hybrid DFT (HSE06) run on tantala in Pmmn finished: calculated minimum vertical gap between the valence and conduction bands = 4.52 eV, calculated electronic band gap Eg with SOC included = 3.85 eV [observed: Ta2O5 (Amm2): band gap = 4.0 eV (powder, diffuse reflectance); Ta2O5 (phase not stated): band gap = 4.2 eV (300 K)]
hybrid DFT (HSE06) run on half-Heusler CoZrSb in F-43m finished: calculated minimum vertical gap between the valence and conduction bands = 2.53 eV
hybrid DFT (HSE06) run on Zr3SiO8 in I-42m finished: calculated minimum vertical gap between the valence and conduction bands = 5.91 eV, density = 5.59 g/cm³, energy relative to competing phases = 55 meV/atom
hybrid DFT (HSE06) run on Sr3Ge2O7 in I4/mmm finished: calculated minimum vertical gap between the valence and conduction bands = 3.98 eV